DFT results

Ti2CrAg in P4/mmm | PBEsol | enthalpy of formation: -0.04 eV atom⁻¹
Fe4Ni5 in I4/m | PBEsol | enthalpy of formation: 0.04 eV atom⁻¹
Al₂AsInSb₂ in Cm | PET-OMat-S (machine-learned potential) | arithmetic mean of the Voigt and Reuss shear moduli: 26.28 GPa | E_VRH: 66.84 GPa | Poisson's ratio νH in the Hill approximation: 0.272 | calculated Vickers hardness (empirical relation): 3.968 GPa | polycrystalline longitudinal elastic wave velocity vl: 4.296 km/s | aggregate shear-wave velocity VS: 2.405 km/s
Mn4FeRu3Ni4Ga4 in P-43m | r2SCAN | a: 5.846 angstrom | ρ: 9.078 g cm⁻³ | mean NN distance: 2.506 angstrom
CuPtNiGa in P4/nmm | r2SCAN | N(E) within ~0.2 eV of EF: 0.387 states/eV per atom
LaO₄Y₂ in Cmcm, under biaxial strain of -1.5% in the (001) plane | HISS (remark: doubtful: the average over energy may be far from the value at the Fermi level itself, and can even change the other way) | N(E) within ~0.4 eV of EF: 0.116 states/eV per atom
HfMoO₈TiZr in P222, uniaxial strain ε = +0.8% along [010] | vdW-DF-cx | total magnetic moment per atom: 0.17 μ_B/atom
C₇H₁₀O₅ in P2₁, at 2 GPa | mBJ | calculated direct gap Eg,dir: 6.492 eV
AlB₂ in P6/mmm, uniaxial strain ε = +3% along [11-20] | HSE06 | calculated band gap: 0.00 eV
Mg2CdZnTe4 in I-42m | SCAN+rVV10 (remark: doubtful: it includes the strain energy of another functional's geometry) | ΔE relative to the P-4m2 configuration: -3.552 meV per atom
MgLaCu2 in Fm-3m | PBEsol | ρ: 6.142 g cm⁻³ | mean NN distance: 2.943 angstrom | a: 6.797 angstrom | average distance from the La site to its 8 nearest neighbors: 2.943 angstrom
CO₂ in P4₂/mnm, at 2 GPa | PBEsol+D3 | volume: 12.0 Å^3/atom [lab value: CO2 (Pa-3) at ambient pressure: volume 14.82 Å³/atom (150 K, diffraction)]
As₃Cd₃Pb₂Sb₃Sn in Cm | r2SCAN | volume: 32.5 Å^3/atom
F₄O₂Os in P6₁ | DD-RSH-CAM | calculated band gap: 6.07 eV
C₅H₇N₃O₃ in P2₁/c, at 6 GPa | LDA | calculated band gap: 1.69 eV
KNaTl2Cl8 in I-4, -3% uniaxial strain along [100], other dimensions held | DD-r2SCANH | calculated direct gap Eg,dir: 4.742 eV